Compound & Symmetry & Case & Functional & Remark & Result & measured \\
\hline
Al₄As₂PSb & Cm & - & LAK & doubtful & average electron effective mass 0.37 m₀ & - \\
rock-salt HfN & Fm-3m & Se substituting for N, 1 in 16 & r²SCAN & doubtful & energy of substitution 5.33 eV & - \\
TiGeO₄ & Cmmm & - & PBEsol0 & - & calculated largest Eg near the Fermi energy 3.514 eV; calculated energy separation between the highest filled and lowest empty states 3.514 eV & - \\
InAl₂As₂Sb (100) surface & Imm2 & 6.3 Å film & HSE06@PBE & - & calculated lowest direct band-gap energy E_dir 1.165 eV & - \\
Si₃C₂ & Cm & - & GFN1-xTB (tight binding) & - & atomic volume 13.1 A^3/atom & - \\
AlCu (100) surface & C2/m & 4.3 Å film & GGA-PBE & - & ⟨dNN⟩ 2.625 angstrom; slab thickness d between the centres of the outermost atoms 2.189 angstrom; minimum interatomic distance 2.625 angstrom & - \\
TiSnSe₄ & Pmn2₁ & 2D form, 4 layers & r²SCAN & - & electronic density of states near the Fermi level (within about 0.2 eV) 0.271 states/eV per atom & - \\
moganite (SiO2) & C2/c & (001) surface, 13.7 Å film & LDA & - & VBM depth below vacuum 7.07 eV & SiO2 (amorphous): ionisation energy 9.4 eV \\
wurtzite InP & P63mc & (10-10) surface, 14.5 Å film & GGA-PBEsol & - & calculated energy band gap 0.78 eV & InP (P63mc): band gap 1.42 eV (nanostructure, 300 K, photoluminescence) \\
InAlP₂ & P4̄m2 & - & optB86b-vdW & - & calculated lowest direct band-gap energy E_dir 1.408 eV & Al0.5In0.5P (alloy, F-43m): smallest direct gap 2.69 eV (film, 5 K) \\
TiSi₂O₆ & C2 & - & r²SCAN & doubtful: it includes the strain energy of another functional's geometry & mixing energy relative to SiO₂ and TiO₂ in the P3221 structure 4.063 meV/atom & - \\
TaVO₅ (010) surface & P2₁/m & 3.7 Å film & GGA-PBEsol & - & electron affinity (EA) 5.07 eV & - \\
GaAl₃O₆ & R3 & neutral antisite Ga on the Al sublattice (site 2 of 3), 70-atom cell, from the pure elements & GGA-PBEsol & doubtful: it includes the strain energy of another functional's geometry & defect formation enthalpy ΔHf 2.88 eV & - \\
strontium magnesium fluoride (SrMgF₄) & Cmc2₁ & (010) face, 22.1 Å film & PBE+D3(BJ) & - & calculated energy band gap 6.31 eV & - \\
NaIn & Pm-3m & (110) surface, 16.1 Å film & GGA-PBE & - & work function 2.79 eV & - \\
CoNiSi₄ (100) surface & Pmmn & 5.7 Å film & GGA-PBEsol & - & electronic density of states near the Fermi level (within about 0.2 eV) 0.496 states/eV per atom & - \\